When Zr2Dy in Cmcm is calculated with r2SCAN meta-GGA, the average volume per atom is 25.8 Å3/atom.
We ran r2SCAN meta-GGA on half-Heusler PtMnSb and found that its average volume per atom is 20.0 Å3/atom. Experiment gives it a volume of 19.96 Å³/atom (diffraction).
We ran r2SCAN meta-GGA on L12 YPt3 in Pm-3m and found that its average volume per atom is 17.2 Å3/atom. Experiment gives it a volume of 16.93 Å³/atom (diffraction).
We ran r2SCAN+rVV10 on DyKSe4 in P4/nbm and found that its average volume per atom is 26.3 Å3/atom.
When InY4Te3 in Cmmm is calculated with r2SCAN+rVV10, the average volume per atom is 29.5 Å3/atom.
When Ga4PdRu3 in Pmmm is calculated with r2SCAN+rVV10, the average volume per atom is 13.5 Å3/atom.
We ran r2SCAN meta-GGA on Bi2CaSe4 in Pm (without spin polarization) and found that its average volume per atom is 29.5 Å3/atom.
We ran vdW-DF-cx on InGeTe3 in P-31m and found that its average volume per atom is 31.0 Å3/atom.
When Sc6As5Se in C2/m is calculated with r2SCAN meta-GGA, the average volume per atom is 20.5 Å3/atom.
When NbZr4C5 in I4/mmm is calculated with r2SCAN meta-GGA, the average volume per atom is 12.7 Å3/atom.
When Al3ZnSc4 in Im-3m is calculated with r2SCAN meta-GGA, the average volume per atom is 19.1 Å3/atom.
We ran r2SCAN+rVV10 on ZrTe4 in P2_1/m and found that its average volume per atom is 32.5 Å3/atom.